- Cu2Al (space group P63/mmc): r2SCAN cell volume per atom 12.4 Å3/atom
- Ga4GeSb2Te (space group I-4, #82): HSE06 cell volume per atom 27.8 Å3/atom
- KAsO3 (space group P212121, #19): HSE06+D3 cell volume per atom 16.9 Å3/atom; vs lab value: KAsO3 (P21/c): volume = 17.18 Å³/atom (100 K, diffraction)
- La4Pb2O (space group I4/mmm, #139): r2SCAN cell volume per atom 30.5 Å3/atom
- Ra2CuO2Cl (space group R-3m, #166): r2SCAN+U+rVV10 cell volume per atom 26.7 Å3/atom
- CeVO4Cl (space group C2/m, #12): r2SCAN+U cell volume per atom 16.6 Å3/atom
- K3SbTe3 (space group P213, #198): r2SCAN cell volume per atom 40.9 Å3/atom; vs lab value: volume = 40.09 Å³/atom (diffraction)
- NbO(AsO4) (space group P4/n, #85): r2SCAN+rVV10 cell volume per atom 12.3 Å3/atom
- (CH3NH3)2HgI4 (space group Cmce, #64): HSE06+D3 cell volume per atom 17.3 Å3/atom
- ordered In0.5Ga1.5O3 (space group Cm, #8): r2SCANh cell volume per atom 11.3 Å3/atom
- CuPt-ordered In0.5Ga0.5P: HSE06+D3 cell volume per atom 22.2 Å3/atom
- Ba2V3O9 (space group P21, #4): r2SCAN cell volume per atom 14.9 Å3/atom; vs lab value: volume = 14.70 Å³/atom (diffraction)
- HgAuTeF (space group P21/m, #11): r2SCAN cell volume per atom 25.3 Å3/atom
- CaZn3Te4 (space group I-42m, #121): HSE06 cell volume per atom 32.6 Å3/atom
- Bi2InTaO7 (space group Imma): r2SCAN cell volume per atom 13.8 Å3/atom
- Ca2Ga3Ge (space group P3m1, #156): r2SCAN cell volume per atom 22.7 Å3/atom
- AgMg2InTe4 (space group Pmn21, #31): r2SCAN+rVV10 cell volume per atom 33.5 Å3/atom
- Li3H2 (space group R-3m, #166): r2SCAN+rVV10 cell volume per atom 10.2 Å3/atom
- HfZr5N3 (space group Cmmm): r2SCAN+rVV10 cell volume per atom 15.9 Å3/atom
- ordered Hg0.5Cd0.5Te0.25Se0.75 (space group C2, #5): r2SCAN+rVV10 cell volume per atom 30.1 Å3/atom
- BaLaAlO4 (space group P212121, #19): HSE06 cell volume per atom 14.9 Å3/atom
- CsLiHgTe2 (space group I-4m2, #119): r2SCAN+rVV10 cell volume per atom 33.2 Å3/atom
- Hf3BN2 (space group Immm, #71): r2SCAN cell volume per atom 12.3 Å3/atom
- spinel Y2CdSe4 (space group Fd-3m): r2SCAN+rVV10 cell volume per atom 28.5 Å3/atom
- Mg3Zn2Ga3 (space group Cmcm, #63): r2SCAN cell volume per atom 18.1 Å3/atom
- Nd3BiO6 (space group R-3): r2SCAN cell volume per atom 17.3 Å3/atom
- Li2BaSnTe4 (space group I-42m, #121): LDA cell volume per atom 31.1 Å3/atom
- FePd4 (space group I4/m): r2SCAN cell volume per atom 14.5 Å3/atom
- SrTa8O14 (space group Pbam, #55): r2SCAN cell volume per atom 12.3 Å3/atom
- PrGaC (space group Cmcm, #63): r2SCAN cell volume per atom 19.4 Å3/atom
- VNi5 (space group C2/m): r2SCAN cell volume per atom 10.7 Å3/atom
- Mg2InPN4 (space group Pmn21): HSE06 cell volume per atom 11.8 Å3/atom